Simulation summary

ReCrO₄ (C2/m, #12); PBE; largest local moment 2.08 Bohr magnetons; magnetisation μ_0M 0.00 T; spin polarization ratio at the Fermi energy (absolute value) 0.0 %; magnetic energy difference ΔE = E_other − E_FM (lowest-energy other order) -51 meV per magnetic atom; vs experiment: ordered moment 1.91 μB (for Cr, 2 K, neutron powder diffraction)
V₂Mn₂Mg₃O₈ (C2/m, #12); r2SCAN+rVV10; largest local moment 4.11 Bohr magnetons; magnetisation μ_0M 0.00 T; magnetic energy difference ΔE = E_other − E_FM (lowest-energy other order) -96 meV per magnetic atom
Al₂ScLa (P4/mmm, #123); r2SCAN; E_f -0.42 eV/atom
PbIrRh₃Dy (R3m, #160); r2SCAN; calculated density 13.77 g/cm³; energy relative to the most stable decomposition products 79 meV/atom; total density of states (TDOS) at E_F 0.94 per eV per atom
BeY₂B₂O₇ (P4̄2₁m, #113); r2SCAN; calculated band gap 5.84 eV
RhInO₃ (Pnma, #62); HSE06; calculated direct band gap 2.24 eV
TcNa₂Cl₆ (R3̄, #148); r2SCAN+rVV10; volume 23.9 Å^3/atom
AuTlBr₃ (I4/mmm, #139); HSEsol; E_f -0.46 eV/atom
elpasolite FeNaK₂F₆; PBEsol; frontier d-electron bandwidth W 1.62 eV; magnitude of the largest tight-binding hopping matrix element of the frontier d bands 0.029 eV; spread of the on-site energies of the frontier d orbitals 1.45 eV
PdLi₂Te₂ (P3̄m1, #164); r2SCAN+rVV10; volume 21.8 Å^3/atom
chromium(II) sulfide (C2/c, #15); HSE06; volume 17.4 Å^3/atom; vs experiment: CrS (P63/mmc): volume 14.81 Å³/atom (diffraction)
FeCuSr₂O₆ (Fm3̄m, #225); r2SCAN+U; largest local moment 3.15 Bohr magnetons; magnetisation μ_0M 0.00 T; spin polarization ratio at the Fermi energy (absolute value) 0.0 %; magnetic energy difference ΔE = E_other − E_FM (lowest-energy other order) -30 meV per magnetic atom
Pt₃V₂ (I4/mmm, #139); r2SCAN+D4; volume 14.2 Å^3/atom
HfLuRbO₄ (R3m, #160); HSEsol; net magnetization 0.00 μB per atom
Heusler AlNbRu₂; r2SCAN; bulk modulus B_0 248 GPa
TlCrSe₂O₈ (P3̄, #147); r2SCAN+rVV10; net magnetization 0.00 μB per atom